Simulation summary

8H-SiC, initial space group P63mc, form 1
functional: SevenNet-0 (machine-learned potential)
volume per atom: 10 Å3/atom
experiment: volume 10.34 Å³/atom (8-layer polytype, diffraction)

Al4GaN5 in R3m, +0.8% biaxial strain in the (0001) plane
functional: PET-MAD-S 1.6 (machine-learned potential)
volume per atom: 11 Å3/atom